Formula & Space group & Case & Functional & Remark & Formation energy [eV per atom] & experiment \\
\hline
CaCdSSe & Pmm2 & - & PET-OMat-S (machine-learned potential) & - & -1.21 & - \\
C$_{4}$LiSn$_{2}$ & Amm2 & - & PBEsol & doubtful: it includes the strain energy of another functional's geometry & 0.73 & - \\
NbSi$_{2}$Ta & Pmm2 & - & r2SCAN & doubtful: it includes the strain energy of another functional's geometry & -0.29 & - \\
CdIn$_{4}$MgSe$_{8}$ & F$\bar{4}$3m & - & PBE & - & -0.62 & - \\
AsI$_{3}$ & P$\bar{3}$1m & - & PBE & doubtful: it includes the strain energy of another functional's geometry & -0.32 & AsI3 (D0_5, trigonal, R-3): formation enthalpy -58.2 kJ/mol, or -0.151 eV/atom (298 K) \\
PtSe$_{4}$W & Pmn2$_{1}$ & - & LAK & doubtful: it includes the strain energy of another functional's geometry & -0.18 & - \\
Zr2N2O & P21/m & started as P21/m & r2SCAN & - & -2.31 & - \\
MoS$_{3}$SeSn & P3m1 & - & PBE & doubtful: it includes the strain energy of another functional's geometry & -0.33 & - \\
Ag$_{2}$BaSb$_{4}$Sc & P4mm & - & LDA & - & -0.52 & - \\
Fe$_{2}$Ni$_{3}$Pt$_{3}$ & Cmmm & - & PBE & - & -0.18 & - \\
beta-N$_{4}$Sn$_{3}$ & - & - & PBE & - & 0.31 & - \\
Li₄CuFeO₄ & No. 10 & - & revPBE & doubtful: it includes the strain energy of another functional's geometry & -1.26 & - \\
Al$_{2}$In$_{4}$P$_{3}$Sb$_{3}$ & Cm & - & r2SCAN & - & -0.28 & - \\
CoMn$_{2}$ & Fmmm & - & PBEsol & - & 0.15 & - \\
AlBP$_{2}$ & P3m1 & - & PBE & - & -0.22 & - \\
gamma-AlLiO$_{2}$ & - & - & r2SCAN & - & -2.96 & formation enthalpy -1188.7 kJ/mol (γ, 298.15 K, solution calorimetry) \\
MgPbS$_{3}$Zn & P3m1 & - & LDA & doubtful: it includes the strain energy of another functional's geometry & -0.88 & - \\
S$_{3}$Se$_{3}$Sn$_{2}$W & P3m1 & - & rev-vdW-DF2 & - & -0.35 & - \\
Mg4ZrSnO8 & F-43m & - & MACE-MPA-0 (machine-learned potential) & - & -2.72 & - \\
L12 MnPt$_{3}$ & Pm$\bar{3}$m & - & r2SCAN & - & -0.52 & - \\
Pt$_{2}$Si$_{3}$V & Pmc2$_{1}$ & - & PBE & - & -0.62 & - \\
BiSbSeTe2 & Imm2 & - & r2SCAN & doubtful: it includes the strain energy of another functional's geometry & -0.01 & - \\
CaCl$_{4}$Cs$_{2}$ & I4/mmm & - & SevenNet-l3i5 (machine-learned potential) & - & -2.24 & - \\
InN & F-43m & - & PBEsol & - & -0.02 & InN (wurtzite, P63mc): formation enthalpy -4.6 kcal/mol (298 K) \\
ScIn2AlO6 & R3 & - & MACE-MPA-0 (machine-learned potential) & - & -2.52 & - \\
BrCaSb & Fmmm & - & LDA & - & -1.31 & - \\
Ag$_{3}$Au$_{3}$In$_{2}$Sn & P3m1 & - & SevenNet-0 (machine-learned potential) & - & -0.06 & - \\
Cd$_{3}$S$_{4}$Sn & Cmmm & - & PBEsol & - & -0.51 & - \\
HfMo$_{2}$ & Fd$\bar{3}$m & - & PBEsol & - & -0.17 & formation enthalpy -19.2 kJ/mol, or -0.06633 eV/atom (powder, high-temperature direct synthesis calorimetry) \\
C$_{2}$PbSi & P$\bar{6}$m2 & - & r2SCAN+rVV10 & - & 1.53 & - \\
NbReS$_{2}$Te$_{2}$ & P$\bar{6}$m2 & - & PBE+D3(BJ) & - & -0.34 & - \\
CsLaTe2 & R-3m & - & LDA & - & -1.51 & - \\